{"formula": "NaNO2", "sg": "Imm2", "xc": "PBE0", "calculated VBM–CBM gap [eV]": 5.3, "experiment": "optical gap 3.14 eV (single crystal, 298 K, approximate, optical absorption edge)"}
{"formula": "PGO (Pb₅Ge₃O₁₁)", "sg": "P3", "xc": "PBEsol", "heat of formation [eV atom⁻¹]": -1.4}
{"formula": "CeSn₃", "sg": "Pm3̄m", "xc": "AM05", "heat of formation [eV atom⁻¹]": -0.6, "experiment": "formation enthalpy -234 kJ/mol, or -0.607 eV per atom (give or take 0.021, by direct calorimetry)"}
{"formula": "covellite cupric sulfide", "xc": "PBEsol", "V/N [Å³ per atom]": 16, "experiment": "volume 16.96 Å³/atom (295 K, diffraction)"}
{"formula": "AgBiP₂S₆", "sg": "P1̄", "xc": "r²SCAN+D3", "heat of formation [eV atom⁻¹]": -0.4}
{"formula": "lithium triniobate (LiNb₃O₈)", "sg": "P2₁/c", "xc": "revPBE", "electronic dielectric constant": 5.35}
{"formula": "carlinite (dithallium sulfide)", "xc": "MS2", "heat of formation [eV atom⁻¹]": -0.3, "experiment": "Tl2S (R-3): formation enthalpy -97.1 kJ/mol (298 K)"}
{"formula": "C54 titanium disilicide", "xc": "MS2", "elastic modulus C33 [GPa]": 431, "elastic modulus C44 [GPa]": 75.7, "elastic modulus C66 [GPa]": 122}
{"formula": "cubic barium zirconium oxide", "xc": "PBEsol", "calculated lowest direct bandgap [eV]": 3.36, "experiment": "smallest direct gap 4.86 eV (cubic perovskite, UV-visible transmittance)"}
{"formula": "orthorhombic silver(I) sulfate", "sg": "Fddd", "xc": "r²SCAN", "calculated lowest direct bandgap [eV]": 1.89}
{"formula": "monazite samarium(III) phosphate", "xc": "BLYP", "V/N [Å³ per atom]": 13, "experiment": "volume 11.85 Å³/atom (diffraction)"}
{"formula": "millerite (nickel sulphide)", "xc": "BEEF-vdW, with its ensemble's spread", "heat of formation [eV atom⁻¹]": -0.3, "experiment": "formation enthalpy -82 kJ/mol, or -0.425 eV/atom (millerite, 298.15 K)"}